Calculated properties

DFT (PBEsol) run on Al2Ga2P3As (Pm), +1.6% uniaxial strain along [100] finished: electron band mass = 0.25 m_e
DFT (PBEsol) run on AgMn4O8 (R-3m), +0.8% uniaxial strain along [11-20] (remark: doubtful) finished: electronic DOS in a window of about ±0.4 eV centered on the Fermi energy = 0.329 states/eV per atom, spin polarization near the Fermi level = -95.58 %
DFT (PBEsol) run on Si2CGe (Pm), +2.4% uniaxial strain along [001], other dimensions held finished: electronic DOS in a window of about ±0.2 eV centered on the Fermi energy = 0.108 states/eV per atom
MACE-MPA-0 (machine-learned potential) run on SrCaZr2O6 (P4/mmm) finished: lowest ω_opt(Γ) (< 0 if imaginary) = -192.8 cm^-1
r2SCAN meta-GGA run on Hf3ZrO8 (Amm2), +2% uniaxial strain along [001] finished: theoretical band gap Eg = 5.03 eV
DFT-LDA run on NbReS4 (P-6m2) finished: electronic DOS in a window of about ±0.2 eV centered on the Fermi energy = 0.754 states/eV per atom, highest spin magnetic moment among all atomic sites = 0.001 Bohr magnetons
DFT-LDA run on GaAlAs2 (P3m1) finished: elastic stiffness c33 = 159.1 GPa, elastic stiffness c44 = 34.88 GPa, νH = 0.256, Vickers hardness (empirical model) = 6.514 GPa, polycrystalline longitudinal sound velocity = 5.348 km s⁻¹, transverse wave speed cT in a polycrystalline solid = 3.064 km s⁻¹
PBE+D3 run on cesium auride (Pm-3m) finished: average volume per atom = 38.9 Å3/atom; vs experiment: volume = 38.60 Å³/atom (293 K, diffraction)